With r²SCAN+rVV10, we obtain for C8H8Cl2CoN4 (I4122) a volume per atom of 11.4 Å3/atom. When C8H8Cl2CoN4 (I4122) is measured, the volume is 11.93 Å³/atom (293 K, diffraction).

With DFT-r2SCAN, we obtain for Ca2Ni2Al3 (C2/m) a volume per atom of 18.7 Å3/atom.

With r²SCAN+rVV10, we obtain for C8H6O2 (P21/c) a volume per atom of 9.3 Å3/atom.

Calculations on Pd5In2 (Pnma) with DFT-r2SCAN yield a volume per atom of 16.2 Å3/atom.

With DFT-r2SCAN, we obtain for MgV2Rh3 (P4/mmm) a volume per atom of 14.1 Å3/atom.

Calculations on BaPdAl3 (Cmcm) with DFT-r2SCAN yield a volume per atom of 22.3 Å3/atom.

Calculations on BaZr2Bi2 (I4/mmm) with r²SCAN+rVV10 yield a volume per atom of 31.2 Å3/atom.

Calculations on Sr6Si2O (P21/c) with DFT-r2SCAN yield a volume per atom of 31.5 Å3/atom.

With DFT-r2SCAN, we obtain for W2Mn3Fe (R-3m) a volume per atom of 12.8 Å3/atom.

Calculations on SnO2 (I4/m) with DFT-r2SCAN yield a volume per atom of 15.1 Å3/atom. Experimentally, SnO2 (P42/mnm) has a volume of 11.97 Å³/atom (diffraction).

Calculations on Ag4TiS5 (I4) with DFT-r2SCAN yield a volume per atom of 19.9 Å3/atom.

With r²SCAN+U, we obtain for AgNiNpO6 (P-31c) a volume per atom of 12.2 Å3/atom.

With r²SCAN+rVV10, we obtain for C15H24N2O4 (P1) a volume per atom of 8.0 Å3/atom. Experimentally, it has a volume of 8.55 Å³/atom (296 K, diffraction).

With DFT-r2SCAN, we obtain for Sc6Te3SeS2 (C2/m) a volume per atom of 21.8 Å3/atom.

Calculations on Mg2Ag3Zn4 (C2/m) with DFT-r2SCAN yield a volume per atom of 16.1 Å3/atom.

With DFT-r2SCAN, we obtain for MgInGaS4 (Imma) a volume per atom of 20.5 Å3/atom.

With DFT-r2SCAN, we obtain for Ti7Se12 (P-1) a volume per atom of 21.5 Å3/atom.

Calculations on HfNiPdZn (I-4m2) with DFT-r2SCAN yield a volume per atom of 14.7 Å3/atom.

Calculations on Na2Hf2ZrS6 (C2/m) with DFT-r2SCAN yield a volume per atom of 21.3 Å3/atom.

Calculations on CsLiSrI4 (P21/m) with r²SCAN+rVV10 yield a volume per atom of 41.3 Å3/atom.

With DFT-r2SCAN, we obtain for SrIr2B2 (Fddd) a volume per atom of 15.3 Å3/atom. In experiments on it, the volume is 15.19 Å³/atom (diffraction).

Calculations on MoRh2Ir (Ama2) with DFT-r2SCAN yield a volume per atom of 14.1 Å3/atom.

Calculations on Cs6NbF12 (R-3) with DFT-r2SCAN yield a volume per atom of 28.7 Å3/atom.

With r²SCAN+rVV10, we obtain for Ca4Bi3 (I-43d) a volume per atom of 31.5 Å3/atom.

Calculations on C2H5N4Cl (P21) with r²SCAN+rVV10 yield a volume per atom of 10.8 Å3/atom. Experimentally, it has a volume of 11.28 Å³/atom (293 K, diffraction).

Calculations on CrMnRuSi (F-43m) with DFT-r2SCAN yield a volume per atom of 12.8 Å3/atom.

With DFT-r2SCAN, we obtain for Sr2MgPt4Ga3 (P-4m2) a volume per atom of 19.9 Å3/atom.

Calculations on Ti3Nb2In2 (C2/m) with DFT-r2SCAN yield a volume per atom of 18.5 Å3/atom.

With DFT-r2SCAN, we obtain for Ce8Re13B12 (R-3m) a volume per atom of 14.3 Å3/atom.

With DFT-r2SCAN, we obtain for Hf3CrNi12 (P4/mmm) a volume per atom of 12.2 Å3/atom.

With DFT-r2SCAN, we obtain for ZrNi2ZnAl4 (I4/mmm) a volume per atom of 14.4 Å3/atom.

With DFT-r2SCAN, we obtain for Li2CeSc2Se6 (C2/m) a volume per atom of 23.8 Å3/atom.